Calculated properties

Formula  Space group  Functional  Cell volume per atom [Å3/atom]  observed
Cl$_{2}$NbS$_{2}$  C2/m  r²SCAN+D4  22.0  volume = 21.90 Å³/atom (diffraction)
MoP  P6$_{3}$/mmc  DFT (r2SCAN)  14.4  MoP (P-6m2): volume = 14.35 Å³/atom (diffraction)
PaSi$_{3}$  Pm-3m  DFT (r2SCAN)  17.2  -
Cl$_{6}$HfHg$_{3}$  P-1  HSE06+D3  26.2  -
AsCNb$_{2}$ MAX phase  P6$_{3}$/mmc  r²SCAN+rVV10  14.3  -
F$_{4}$Hg$_{2}$Sr  R-3m  DFT (r2SCAN)  18.7  -
LiPd$_{2}$Zn  Fm-3m  DFT (PBEsol)  13.1  -
LuOsB2  Pnma  DFT (r2SCAN)  11.9  -
Li$_{2}$N$_{7}$Ti$_{3}$  R-3m  r²SCAN+D4  9.5  -
HfSSe  F-43m  DFT (r2SCAN)  24.6  -
AuCl$_{4}$Cu  C2/c  optB86b-vdW  24.2  -
Cl$_{2}$KO$_{4}$Sb$_{3}$  Amm2  r²SCAN+rVV10  17.9  -